Calculated properties

1. Mg2SbN in P2/m: r²SCAN volume 18 Å³/atom
2. TlAgI2 in I4/mcm: r2SCAN+rVV10 volume 33 Å³/atom; vs experimental value: volume = 33.30 Å³/atom (diffraction)
3. Ca2YC6 in C2/m: r²SCAN volume 15 Å³/atom
4. DyGaI3Br in P21/c: r2SCAN+rVV10 volume 39 Å³/atom